Simulation summary

Crystal  Symmetry  System  Method  Remark  Result  experiment
tetragonal Cr6ZnSi  P4/mmm, no. 123  -  PBEsol  doubtful  lowest q = 0 optical phonon frequency ν_opt (minus sign if imaginary) 127.0 1/cm  -
pyrochlore lutetium titanate  Fd-3m, no. 227  uniaxially strained by +1% along [001]  DD-RSH-CAM  -  calculated E_gap 5.44 eV  -
rhombohedral KCe2FeO6  R-3, no. 148  -  PBEsol  -  Voigt–Reuss–Hill shear modulus 32.75 GPa; VRH Young's modulus 84.06 GPa; elastic stiffness coefficient c11 169.1 GPa; elastic stiffness coefficient c12 81.94 GPa; elastic stiffness coefficient c13 6.38 GPa; elastic stiffness coefficient c33 102.0 GPa  -
orthorhombic CaCdCu4O6  Pmm2, no. 25  biaxial ε∥ = +1.5%, (100) plane  r2SCAN+SOC  -  calculated E_gap 0.00 eV  -
rhombohedral Rb3AuSeS  R3c, no. 161  same cell size and shape as K3AuSeS  HSE06  -  calculated E_gap 3.37 eV  -
CdHgZn2TeSe3  Cm  -  PBE0  -  B0 53 GPa  -
cadmoselite (cadmium selenide)  -  biaxial ε∥ = -1%, (10-10) plane  Stillinger-Weber (force field)  -  volume per atom 27.3 A^3/atom  unstrained CdSe (P63mc): volume 28.05 Å³/atom (diffraction)
Sr2Cd4AlInSi2  C2  at 0.5 GPa  PBEsol  -  calculated E_gap 0.00 eV  -